DFT results

| Formula | Space group | System | Method | Remark | Result | measured |
|---|---|---|---|---|---|---|
| NiNb$_4$Si | #124 | - | DFT (PBEsol) | - | volume 16 Å^3/atom | - |
| GeTaCSn | #25 | under an applied pressure of 15 GPa | DFT (PBE) | - | maximum distance from Ta to its first-shell neighbors 2.025 Å; relative volume variation -12.80 % | - |
| SnGeO4 | Cmmm | +2% biaxial strain in the (001) plane | PBE+D3(BJ) | - | lowest ω$_{opt}$(Γ) (< 0 if imaginary) 119.5 cm-1 | - |
| WSSe | - | sheet, +1% uniaxial strain along a shortest lattice vector | DFT (PBEsol) | - | ionization potential (IP) 5.4 eV | - |
| WS2 | - | sheet | DFT (PBE) | - | work function 5.0 eV | - |
| wurtzite MgO | P63mc | - | HSE06@PBE | - | calculated VBM–CBM gap 5.0 eV | MgO (rock salt, Fm-3m): band gap = 7.7 eV |
| colquiriite lithium calcium aluminum fluoride | - | - | DFT (PBE) | - | volume 12 Å^3/atom | volume = 11.63 Å³/atom (diffraction) |
| SnO2 | - | sheet | DFT (PBEsol) | - | harmonic mean of the directional hole effective masses 3.544 m0 | - |
| Nb$_2$VHfSi$_8$ | #44 | - | MACE-MPA-0 (machine-learned potential) | - | shear modulus (VRH average) 82.78 GPa; Hill Young's modulus E$_H$ 211.7 GPa; isotropic Poisson ratio (VRH) 0.279; polycrystalline longitudinal elastic wave velocity v$_l$ 6.714 km/s; transverse sound velocity v$_t$ of the polycrystalline aggregate 3.719 km/s; Debye temperature derived from elastic moduli 502.4 K | - |
| B$_2$NP | #160 | - | DFT (PBE) | doubtful: the gap is so narrow that the bands may be inverted | conduction-band effective mass 0.41 m0 | - |
| Mg$_2$HgO$_3$ | #8 | - | DFT (PBE) | - | heat of formation -1.8 eV per atom | - |
| AlGaYN$_3$ | #8 | uniaxial strain ε = -1.5% along [100] | mBJ | - | conduction-band effective mass 0.82 m0 | - |
| NbTiCrN$_3$ | #156 | - | DFT (PBE) | - | volume 10 Å^3/atom | - |
| rock-salt VH | Fm-3m | - | r2SCAN meta-GGA | - | volume 8 Å^3/atom | - |
| L12 SnNi3 | Pm-3m | - | MACE-MPA-0 (machine-learned potential) | - | volume 13 Å^3/atom | volume = 13.03 Å³/atom (diffraction) |
| ordered Cd$_{0.5}$Zn$_{0.5}$S | #115 | - | HSEsol | - | calculated direct gap E$_g$,dir 2.466 eV | - |
| Sc2GaAlO6 | P-6m2 | at 12 GPa | DFT-LDA | - | unit-cell edge length a 3.176 Å; cell parameter along the c axis 11.28 Å; theoretical density 4.762 g/cc; average nearest-neighbor distance 1.888 Å; distance from oxygen to the closest atom in its first coordination shell 1.808 Å; maximum distance from O to its first-shell neighbors 2.073 Å | - |
| CsLaZr2O6 | Amm2 | -2% uniaxial strain along [010] | r2SCAN meta-GGA | - | volume 15 Å^3/atom | - |
| MnCsAs | #129 | - | r2SCAN meta-GGA | - | net magnetization 0.0 μB/atom | - |
| wurtzite gallium(III) nitride | - | under an applied pressure of 10 GPa | GFN1-xTB (tight binding) | without LO-TO splitting | top zone-centre optical mode 525 cm-1 | GaN (P63mc) at ambient pressure: highest zone-centre phonon = 692 cm⁻¹ (300 K, inelastic x-ray scattering) |
| BeNaAs | #194 | - | DFT (PBE) | - | bulk modulus K 45 GPa | - |
| LaZrFe4Si4 | C2/m | - | r²SCAN+rVV10 | - | density of states within about 0.2 eV of the Fermi energy 0.710 states/eV per atom | - |
| MgV2O6 | C2/m | - | DFT (PBE) | - | conduction-band effective mass 2.96 m0 | - |
| tetragonal PTO | - | - | B3PW91 | - | calculated direct gap E$_g$,dir 3.802 eV | - |